First-principles data

Ge3Sb2SeS2Te3 (Cm) was studied in LDA (remark: doubtful: it includes the strain energy of another functional's geometry), where its formation energy equals -0.10 eV/atom.
Within PBEsol, Ga6As2SbP3 (Cm) is found to have a formation energy of -0.29 eV/atom.
Li2ZrMoO6 (R3) was studied in revTPSS (remark: doubtful: it includes the strain energy of another functional's geometry), where its formation energy equals -2.42 eV/atom.
A 2D sheet of AgCuF4 (P2_1/c) (1-layer-thick film) was studied in PET-MAD-S 1.6+D3(BJ) (machine-learned potential), where its formation energy equals -1.37 eV/atom.
TaNbBr5Cl3 (P1) was studied in PBE+D3(BJ), where its formation energy equals -1.22 eV/atom.
Within PW91, Ga2PAs (Pmc2_1) (remark: doubtful: it includes the strain energy of another functional's geometry) is found to have a formation energy of -0.37 eV/atom.
Within optB88-vdW, ZrWC2 (P-6m2) (remark: doubtful: it includes the strain energy of another functional's geometry) is found to have a formation energy of -0.19 eV/atom.
A 2D sheet of 4H-tin(IV) sulfide (1-layer-thick film) was studied in LDA (remark: doubtful: it includes the strain energy of another functional's geometry), where its formation energy equals -0.47 eV/atom.
Ga2SeS (P-6m2) was studied in PET-OMat-S+D3(BJ) (machine-learned potential), where its formation energy equals -0.63 eV/atom.
Hg3AsSe3SI (P6_3mc) was studied in r2SCAN+D3(BJ), where its formation energy equals -0.29 eV/atom.
WTeSe (Pm) was studied in PBE+D3(BJ), where its formation energy equals -0.27 eV/atom.
ZnCd5O6 (P31m) was studied in PBEsol+D3(BJ) (remark: doubtful: it includes the strain energy of another functional's geometry), where its formation energy equals -1.06 eV/atom.
Within PET-OMat-S (machine-learned potential), Hf6CN5 (C2/m) is found to have a formation energy of -1.70 eV/atom.
Within PBE, Cu2IrOsO6 (R-3) is found to have a formation energy of -0.65 eV/atom.
Within rev-vdW-DF2, GeBiSbTe4 (R3m) is found to have a formation energy of -0.14 eV/atom.
Nb2CN (C2/m) was studied in r2SCAN (remark: doubtful: it includes the strain energy of another functional's geometry), where its formation energy equals -0.94 eV/atom.
Measurements on As2O3 (P21/c) find a formation enthalpy of -156.16 kcal/mol, or -1.3544 eV/atom (claudetite, 298 K). claudetite (diarsenic trioxide) (P2_1/c) was studied in PBE+D3(BJ), where its formation energy equals -1.13 eV/atom.
When InS (Pnnm) is measured, the formation enthalpy is -138 kJ/mol. Within PBE+D4, orthorhombic indium(II) sulfide (remark: doubtful: it includes the strain energy of another functional's geometry) is found to have a formation energy of -0.62 eV/atom.
A sheet of Bi4Sb2S9 was studied in LAK (remark: doubtful: it includes the strain energy of another functional's geometry), where its formation energy equals -0.30 eV/atom.
Within PBE, Pd2GeSi (Pmn2_1) (remark: doubtful: it includes the strain energy of another functional's geometry) is found to have a formation energy of -0.48 eV/atom.
Within PBEsol, a 2D sheet of Bi5SbSe9 is found to have a formation energy of -0.33 eV/atom.
Hg4Zn2SeS2Te3 (Pm) was studied in PET-OMAD-S (machine-learned potential), where its formation energy equals -0.26 eV/atom.
InAlO3 (C2/m) was studied in MACE-MPA-0+D3(BJ) (machine-learned potential), where its formation energy equals -2.48 eV/atom.
Within PBEsol, Al3InAs2Sb2 (Fmm2) is found to have a formation energy of -0.21 eV/atom.
Within PW91, BST 50/50 (BaSrTi2O6) (Fm-3m) is found to have a formation energy of -3.31 eV/atom.
AlIn3N4 (Pm-3m) was studied in PBE (remark: doubtful: it includes the strain energy of another functional's geometry), where its formation energy equals -0.04 eV/atom.
Within RPBE, WMoGeSi3 (Amm2) (remark: doubtful: it includes the strain energy of another functional's geometry) is found to have a formation energy of -0.22 eV/atom.
MoGeSi (I4mm) was studied in MACE-MPA-0 (machine-learned potential), where its formation energy equals -0.30 eV/atom.
Experiment gives BP (F-43m) a formation enthalpy of -115 kJ/mol (give or take 0.024, from β-rhombohedral boron and white phosphorus, at 298 K, by fluorine combustion calorimetry). zinc-blende BP (F-43m) was studied in WC (remark: doubtful: it includes the strain energy of another functional's geometry), where its formation energy equals -0.44 eV/atom.
Within SevenNet-0 (machine-learned potential), Li4Mg2SiGeO8 (Pm) is found to have a formation energy of -2.42 eV/atom.
A 2D sheet of PdNb2Se6 was studied in PET-OMat-S (machine-learned potential), where its formation energy equals -0.71 eV/atom.
HgZnSeTe (P3m1) was studied in SCAN (remark: doubtful: it includes the strain energy of another functional's geometry), where its formation energy equals -0.36 eV/atom.